Simulation summary

With mBEEF, we obtain for AlCuNi$_2$ (I4/mmm, tetragonal) (+0.5% biaxial strain in the (001) plane) a density of states within about 0.2 eV of the Fermi energy of 0.300 states/eV per atom, a mean magnitude of the group velocity on the Fermi surface of 7.195 10⁵ m/s, a total energy per atom referenced to zero strain of 0.362 meV atom⁻¹ and a half-trace of the in-plane stress tensor (compression negative) of 0.882 GPa. With HSE06, we obtain for SnGaInLa (Pmmm, orthorhombic) a density of states within about 0.2 eV of the Fermi energy of 0.377 states/eV per atom. With HSEsol, we obtain for Pd$_2$HfSr (P4/mmm, tetragonal) a density of states within about 0.2 eV of the Fermi energy of 0.493 states/eV per atom and a mean magnitude of the group velocity on the Fermi surface of 5.246 10⁵ m/s. Calculations on cubic SnNb$_3$ (-0.8% uniaxial strain along [001]) with WC yield a density of states within about 0.2 eV of the Fermi energy of 1.403 states/eV per atom. Calculations on B4N2PAs (R3m) (+2.4% uniaxial strain along [11-20]) with PBEsol yield a density of states within about 0.2 eV of the Fermi energy of 0.036 states/eV per atom, a total energy per atom referenced to zero strain of 4.603 meV atom⁻¹ and a uniaxial stress (+ tensile, − compressive) of 6.816 GPa. With r2SCAN, we obtain for AlHfIr2 (Fm-3m) a density of states within about 0.2 eV of the Fermi energy of 0.866 states/eV per atom, a mean magnitude of the group velocity on the Fermi surface of 3.198 10⁵ m/s, an orientationally averaged unscreened plasma frequency of 4.804 eV and a product of resistivity and electron mean free path, averaged over directions of 8.304 10⁻¹⁶ Ω m². Calculations on La$_2$SbSe (P4/mmm, tetragonal) with optPBE-vdW yield a density of states within about 0.2 eV of the Fermi energy of 0.497 states/eV per atom, a mean magnitude of the group velocity on the Fermi surface of 5.409 10⁵ m/s, an orientationally averaged unscreened plasma frequency of 3.552 eV, an intraband plasma energy for polarisation parallel to the basal plane of 3.490 eV, an unscreened plasma frequency along c of 3.674 eV and a product of resistivity and electron mean free path, averaged over directions of 22.56 10⁻¹⁶ Ω m². With HSE06, we obtain for CsCl-type AlFe a density of states within about 0.2 eV of the Fermi energy of 0.300 states/eV per atom, a spin polarisation in the vicinity of the Fermi level of -46.22 % and a maximum local spin moment of 2.767 μB. As measured, it has an ordered moment of 0 μB (for Fe).